First-principles data

Crystal; Symmetry; System; experimental value; Functional; Remark; Cell volume per atom [Å3/atom]
Mo2GdLiO8; P2/c; -; -; PBE+U; -; 13
B5AlN6; R3; -; -; PBE; -; 7
HfTi7Si8; Pm; -3% biaxial strain in the (001) plane; -; PET-OMat-S (machine-learned potential); -; 15
CdZnSSe; P3m1; -; -; r2SCAN; -; 24
TiZr3O6Te2; Pm; under biaxial strain of -0.8% in the (010) plane; -; PBE; -; 17
Zr2CaBaO6; Imm2; -; -; SevenNet-l3i5 (machine-learned potential); -; 14
hexagonal-diamond Ge; -; -; Ge (Fd-3m): volume = 22.63 Å³/atom (diffraction); GFN1-xTB (tight binding); -; 24
Ti2PbCaO6; P4/mmm; -; -; r2SCAN; -; 12
SnTiBa2O6; Pmm2; -1.6% strain applied along the [001] axis; -; r2SCAN; -; 13
ordered InP0.5As0.5; P-4m2; -; -; rSCAN; -; 27
A15 GaV3; -; under biaxial strain of +2% in the (001) plane; -; PBE; -; 14
Hf3CN2; C2/m; -; -; PBEsol; -; 12
Ca2H3PO6; P-62m; -; -; r2SCAN; -; 10
RuTiSr2O6; I4/m; under biaxial strain of +0.5% in the (100) plane; -; PBE; -; 12
ordered Sn0.375Si0.125Ge0.5; P3m1; +3% strain applied along the [0001] axis; -; PET-MAD-S 1.6 (machine-learned potential); -; 27
MnSe; P63/mmc; at 4 GPa; MnSe (P63mc) at ambient pressure: volume = 24.70 Å³/atom (diffraction); r2SCAN; "not the ground state; doubtful: it relaxed to a cell whose proportions differ from the given one's by over 8%"; 20
Ta2LiRbO6; Fm-3m; at 2.5 GPa; -; AM05; -; 12
Y3Si6N11; P4bm; at 3 GPa; -; GFN1-xTB (tight binding); -; 12
gaspéite (NiCO3); -; -; volume = 9.05 Å³/atom (diffraction); PBEsol; -; 9
Al3Ga2InP6; Pm; -; -; PET-OMat-S (machine-learned potential); -; 22
D022 Al3Ti; -; -; -; PBEsol; -; 16
FeCr2CSn; P4/mmm; -; -; PBE; -; 12
LiCu3Al4O8; C2; -1% biaxial strain in the (010) plane; -; PBEsol; -; 11
BiSbTe3; R3m; at 1.5 GPa; -; PBE+D3(BJ); -; 31